First-principles data

formula	space group	theory	result	experiment
monoclinic CsFNaO3P	P21/m	HSE06 hybrid DFT	calculated least direct gap 6.36 eV	-
rhombohedral calcium magnesium zirconium nitride (CaMgZr2N4)	R-3m	r2SCAN meta-GGA	calculated least direct gap 1.90 eV	-
orthorhombic cesium sodium germanide (Cs3NaGe4)	Cmcm	HSE06 hybrid DFT	calculated least direct gap 1.78 eV	-
thenardite-type cadmium orthosilicate	-	HSE06 hybrid DFT	calculated least direct gap 3.33 eV; density 5.96 g/cm³; energy above competing phases 8 meV/atom	-
rhombohedral Br6Cs2GeSn	R3m	HSE06 hybrid DFT	calculated least direct gap 1.04 eV	Br6Cs2GeSn (alloy, Pm-3m): band gap = 1.9 eV (diffuse reflectance)
rhombohedral K5AgBi2 intermetallic	R-3m	HSE06 hybrid DFT	calculated least direct gap 0.97 eV	-
Mg3ONBr	R3m	HSE06 hybrid DFT	calculated least direct gap 2.93 eV	-
hexagonal indium titanium fluoride (In2TiF6)	P63mc	r2SCAN meta-GGA	calculated least direct gap 2.65 eV	-
tetragonal tantalum dioxide fluoride (TaO2F)	P4/mmm	HSE06 hybrid DFT	calculated least direct gap 4.09 eV; calculated band gap with spin-orbit coupling 2.93 eV; density 6.39 g/cm³	TaO2F (Pm-3m): optical gap = 4.1 eV (powder, diffuse reflectance); TaO2F (perovskite-type with empty A site, Pm-3m): band gap = 4.1 eV (powder, diffuse reflectance)
SnSb2Te4	R-3m	HSE06 hybrid DFT	calculated least direct gap 0.46 eV	-
orthorhombic FI2Sb	Imm2	HSE06 hybrid DFT	calculated least direct gap 2.82 eV	-
rhombohedral Ba2La2MgO12W2	R-3	HSE06 hybrid DFT	calculated least direct gap 4.90 eV	-
tetragonal AlBCu2Se4	I-4	HSE06 hybrid DFT	calculated least direct gap 2.65 eV; density 5.14 g/cm³; energy above competing phases 14 meV/atom	-
cubic potassium closo-hexaborate (K2B6H6)	Fm-3m	HSE06 hybrid DFT	calculated least direct gap 6.02 eV	-
rhombohedral thallium(I) hexafluoroantimonate (TlSbF6)	R-3	HSE06 hybrid DFT	calculated least direct gap 5.68 eV	-
monoclinic antimony(III) oxide fluoride (SbOF)	P21/c	r2SCAN+D4	calculated least direct gap 3.75 eV	-
rhombohedral sodium lithium strontium phosphide (Na2Li2SrP2)	R-3m	HSE06 hybrid DFT	calculated least direct gap 1.95 eV	-
orthorhombic francium lanthanum oxide (FrLaO2)	Pna21	HSE06 hybrid DFT	calculated least direct gap 3.34 eV; calculated band gap with spin-orbit coupling 3.17 eV; density 5.83 g/cm³; energy above competing phases 26 meV/atom	-
hexagonal sodium barium vanadium oxide (NaBaV3O9)	P-6c2	HSE06 hybrid DFT	calculated least direct gap 4.63 eV	-
tetragonal BeC2K2N4	I-42d	r2SCAN meta-GGA	calculated least direct gap 4.02 eV	-
KGe5As5P2	P21/c	HSE06 hybrid DFT	calculated least direct gap 1.59 eV	-
K2LuSbSe4	P2/m	HSE06 hybrid DFT	calculated least direct gap 2.02 eV	-
SrZnH4	I41/a	r2SCAN meta-GGA	calculated least direct gap 3.58 eV	-
LaBiO2Te	C2/m	HSE06 hybrid DFT	calculated least direct gap 1.96 eV	-
hexagonal cesium silver oxide (Cs3AgO)	P63/mmc	HSE06 hybrid DFT	calculated least direct gap 2.24 eV	-
CsAgTe	P213	r2SCAN+rVV10	calculated least direct gap 1.68 eV	-
K2Pd(OH)6	R-3	HSE06 hybrid DFT	calculated least direct gap 3.77 eV	-
triclinic mercury indium fluoride (HgInF4)	P-1	HSE06 hybrid DFT	calculated least direct gap 4.36 eV; density 5.59 g/cm³; energy above competing phases 14 meV/atom	-
rhombohedral potassium silver arsenide (K3Ag3As2)	R-3m	HSE06 hybrid DFT	calculated least direct gap 1.82 eV; density 4.30 g/cm³; energy above competing phases -62 meV/atom	-
tetragonal strontium titanium nitride (SrTiN2)	I-42d	HSE06 hybrid DFT	calculated least direct gap 3.63 eV	SrTiN2 (P4/nmm): band gap = 1.63 eV (polycrystal, optical absorption edge)
cubic sodium ferrite (NaFeO2)	Fd-3m	r2SCAN+U	calculated least direct gap 2.02 eV	-
rhombohedral bismuth triselenide	-	HSE06 hybrid DFT	calculated least direct gap 0.82 eV	band gap = 0.28 eV (tetradymite type)